At the r2SCAN+rVV10 level, ThRhAs (space group No. 216) shows a bulk modulus K of 133 GPa.

According to r2SCAN+rVV10, RaSc$_2$Se$_4$ (space group No. 62) has a bulk modulus K of 62 GPa.

According to r2SCAN+rVV10, U$_5$O$_{13}$ (space group No. 10) has a bulk modulus K of 112 GPa.

At the r2SCAN+rVV10 level, 3R-AgAlO$_2$ shows a bulk modulus K of 180 GPa.

According to DFT-r2SCAN, NaGaO$_2$ (space group No. 166) has a bulk modulus K of 137 GPa.

At the DFT-r2SCAN level, SrAgPb (space group P63/mmc) shows a bulk modulus K of 37 GPa.

At the DFT-r2SCAN level, Pt$_5$AlSb (space group No. 123) shows a bulk modulus K of 200 GPa.

At the DFT-r2SCAN level, Mo2CrB2 (space group P4/mbm) shows a bulk modulus K of 290 GPa.

According to DFT-r2SCAN, MgCrN$_2$ (space group No. 194) (no spin) has a bulk modulus K of 260 GPa.

According to DFT-PBE, Nb$_2$B$_3$ (space group No. 63) has a bulk modulus K of 278 GPa.

According to DFT-r2SCAN, Rh2Pt4GeSi (space group Cm) (no spin) has a bulk modulus K of 221 GPa.

According to DFT-PBE, Co$_2$O(PO$_4$) (space group No. 141) has a bulk modulus K of 147 GPa.

According to DFT-r2SCAN, Li3Ge2Si4N9 (space group Cm) has a bulk modulus K of 156 GPa.

According to DFT-r2SCAN, YIn (space group No. 123) has a bulk modulus K of 62 GPa.

According to DFT-r2SCAN, GaPO4 (space group C2221) has a bulk modulus K of 19 GPa.

According to DFT-PBE, Ni$_2$SiSe (space group No. 187) has a bulk modulus K of 133 GPa.

According to DFT-PBE, CrMnB8 (space group P21212) has a bulk modulus K of 271 GPa.

According to DFT-r2SCAN, Sc$_3$Rh$_5$In$_2$ (space group No. 166) has a bulk modulus K of 162 GPa.

At the DFT-r2SCAN level, Ti$_2$VAs$_2$ (space group No. 139) shows a bulk modulus K of 139 GPa.

According to DFT-r2SCAN, KAl$_2$PS$_6$ (space group No. 108) has a bulk modulus K of 14 GPa.

At the DFT-PBE level, ErPt$_3$Si (space group No. 99) shows a bulk modulus K of 125 GPa.

At the r2SCAN+rVV10 level, KSnAs (space group P63mc) shows a bulk modulus K of 31 GPa.

According to DFT-r2SCAN, TiW$_2$O$_6$ (space group No. 136) has a bulk modulus K of 282 GPa.

According to DFT-r2SCAN, beta′-AgZn (space group Pm-3m) has a bulk modulus K of 109 GPa.

At the DFT-r2SCAN level, MgSn2F6 (space group P21/c) shows a bulk modulus K of 10 GPa.

According to r2SCAN+rVV10, CsPSO$_6$ (space group No. 4) has a bulk modulus K of 21 GPa.

At the DFT-r2SCAN level, HfCo$_2$Zn (space group No. 225) shows a bulk modulus K of 143 GPa.

At the DFT-PBE level, L21 Pd$_2$TiIn shows a bulk modulus K of 142 GPa.

In the lab, KAlSiO4 (P63) shows a bulk modulus of 58.6 GPa (powder, synchrotron X-ray diffraction to 6.1 GPa at room temperature). At the DFT-r2SCAN level, kalsilite (KAlSiO4) (space group P63) shows a bulk modulus K of 65 GPa.

According to DFT-r2SCAN, LiGdMgSn (space group F-43m) has a bulk modulus K of 43 GPa.

At the DFT-r2SCAN level, MgCoNi2B2 (space group P6222) shows a bulk modulus K of 212 GPa.

According to DFT-r2SCAN, ThFe2Ge2 (space group I4/mmm) (no spin) has a bulk modulus K of 152 GPa.